According to HSE06, InGa3Te4 in I422 has a calculated energy gap of 0.34 eV. According to r2SCAN, TaHf₄ScGe₄ in Pm has a total magnetic moment per atom of 0.00 μ_B/atom. According to r2SCAN+rVV10, HgAg₂SiSe₄ in I4̄ has a theoretical density of 6.20 g cm⁻³, a decomposition energy (negative if stable) of 20 meV atom⁻¹ and a crystal binding energy relative to isolated atoms of 3.13 eV atom⁻¹. According to r2SCAN, a (102) slab of MnCaSb₂ in P4/nmm has a specific surface energy of 0.51 J/m². At the r2SCAN+rVV10 level, the (310) surface of TeSe2 in C2 shows a specific surface energy of 0.26 J/m². At the r2SCAN level, NbMnLaCaO₆ in Pc shows an enthalpy of formation of -3.10 eV atom⁻¹. At the a photodiode's simulation (drift-diffusion from r2SCAN and HSE06, with an input set by hand) level, BaSi₄O₉ in P321 (wavelength: 193, thickness: 2000, diameter: 50, bias: 3, gap: HSE06, bands: semilocal, hole mobility: 1.3) (remark: with an input set by hand; for evenly absorbed light, since the calculation absorbs none) shows a bandwidth (BW) as a photodiode of 0.18 GHz and a saturation current density J_sat of 43.7 A/cm². At the r2SCAN level, a (211) slab of Ga₂V₃N in P4₁32 shows a specific surface energy of 1.99 J/m². According to r2SCAN, a (211) slab of Zn₃Mo in Pm3̄m has a specific surface energy of 2.17 J/m². According to Boltzmann equation in PET-MAD, on a structure that the potential relaxed and DFT didn't, ZnTe in F4̄3m (temperature: 300) has a relative coherence contribution to the lattice thermal conductivity at 300 K (BTE, machine-learned potential) of 1.00 %, a four-phonon scattering rate normalized to the total rate for heat-carrying phonons at 300 K (BTE with MLP force constants) of 24.0 %, a MFP below which phonons contribute 50% of κ_lat at 300 K (ML potential, BTE) of 728.0 nm, a lattice thermal conductivity along the a axis at 300 K from the Boltzmann transport equation with a machine learning interatomic potential of 27.99 W m⁻¹ K⁻¹, a lattice contribution to the thermal conductivity along b at 300 K (Boltzmann transport, ML interatomic potential) of 27.99 W m⁻¹ K⁻¹ and a MLIP-based BTE lattice thermal conductivity along c at 300 K of 27.99 W m⁻¹ K⁻¹. In the lab, it shows a thermal conductivity of 0.18 W/(cm K) (300 K, lattice part) and a thermal conductivity of 18 W/(m K) (300 K). According to HSE06, with r2SCAN's spin-orbit correction, AsTeS₂ in P1 has a calculated photodiode band gap of 1.48 eV. According to r2SCAN, a (111) slab of Al₂NiTi₃N in Fd3̄m (non-spin-polarized) has a specific surface energy of 2.22 J/m². At the AMSET, without screening, in r2SCAN+U with spin-orbit coupling level, WNa₂O₄ in Fd3̄m (temperature: 600, carriers: electrons, doping: 19) shows an electron mobility at 600 K (AMSET) of 0.0 cm2/V·s, a thermoelectric power from AMSET for 10¹⁹ electrons/cm³ at 600 K of -680 μV K⁻¹ and an AMSET power factor at 600 K and optimal electron doping of 1.0 μW/(cm K²). At the r2SCAN+rVV10 level, Hf₃SiO₈ in P4̄3m shows a shear modulus of elasticity of 103 GPa and a tensile modulus of 272 GPa. At the Boltzmann equation in r2SCAN+rVV10 level, ullmannite-type IrBiS (temperature: 300, grain: 20) shows a κl,avg (300 K, phonon BTE, r2SCAN) of 18.75 W m⁻¹ K⁻¹, a smallest principal value of the lattice thermal conductivity tensor at 300 K from the Boltzmann transport equation with r²SCAN of 18.75 W m⁻¹ K⁻¹, a κL,max/κL,min at 300 K (r2SCAN, BTE) of 1.00, a r2SCAN Boltzmann-equation mean phonon linewidth relative to frequency at 300 K of 0.24 %, a relative coherence contribution to the lattice thermal conductivity at 300 K (BTE, r2SCAN) of 0.26 % and a κl,avg at T = 300 K and grain size d = 20 nm from r²SCAN Boltzmann transport calculations of 2.98 W m⁻¹ K⁻¹. According to r2SCAN, Na3CdIn in P21/m has a ρ(300 K) for 8 nm × 8 nm wire (r2SCAN, SOC-corrected where applicable) of 31.4 μΩ·cm, an electron Drude lifetime τD at T = 300 K from r2SCAN, with spin–orbit correction if any of 11.5 fs, a phonon-limited resistivity at 77 K from the Ziman formula (r2SCAN, including any spin-orbit correction) of 6.02 μΩ·cm, an unscreened free-carrier plasma energy (r2SCAN meta-GGA, any SOC correction included) of 3.98 eV, a phonon-limited TCR at 300 K (r2SCAN, including any SOC correction) of 0.341 % per K and a resistivity anisotropy ρ_max/ρ_min (r2SCAN, with any spin-orbit correction) of 2.87. According to r2SCAN+U, Magnéli phase V₄O₇ has a theoretical density of 4.69 g cm⁻³ and a decomposition energy (negative if stable) of -1 meV atom⁻¹. According to DD-r2SCANH with spin-orbit coupling, RhAgK₂Br₆ in P3̄m1 has a calculated energy gap of 3.30 eV. At the Boltzmann equation in r2SCAN, with Te's mass set to 32.1 level, MgCu₂SiTe₄ in I4̄2m (temperature: 300, mass of: Te, mass: 32.1) shows a wave-like tunneling fraction of the lattice thermal conductivity at 300 K from the Boltzmann transport equation in r2SCAN with the mass of one element altered of 2.04 %, a 4-phonon to total scattering rate ratio τ_4ph⁻¹/τ_tot⁻¹ for heat-carrying modes with one element's mass rescaled (phonon BTE, r2SCAN, 300 K) of 15.6 %, a Λ50 at 300 K (phonon BTE, r2SCAN, mass of one element changed) of 171.1 nm, a BTE-calculated LTC along the a axis at 300 K using r2SCAN with one element assigned a different mass of 6.53 W m⁻¹ K⁻¹, a κl,b (300 K, BTE, r2SCAN, mass substitution on one element) of 6.53 W m⁻¹ K⁻¹ and a lattice thermal conductivity along the c axis at 300 K (BTE, r2SCAN, one element's mass modified) of 5.28 W m⁻¹ K⁻¹. At the r2SCAN level, BaCaTe4 in P4/nbm shows a theoretical density of 5.38 g cm⁻³, a decomposition energy (negative if stable) of 34 meV atom⁻¹ and a crystal binding energy relative to isolated atoms of 3.52 eV atom⁻¹. At the AMSET (on r2SCAN's bands) level, V₂Mg₃O₈ in Cmce shows a μe in the photodiode of 3.3 cm2/V·s and a mobility μp of holes in the photodiode material of 4.5 cm2/V·s. According to anisotropic Eliashberg theory in r2SCAN, NiYC₂ in Amm2 has an anisotropic Eliashberg Tc (r2SCAN, with any spin-orbit correction) of 2.1 K. According to r2SCAN, a (311) slab of Pd₁₀Mg₅Si₁₆ in F4̄3m has a specific surface energy of 1.31 J/m². At the r2SCAN level, a (101) slab of CrNb₄Si₃ in I4/mcm shows a work function Φ of 4.05 eV.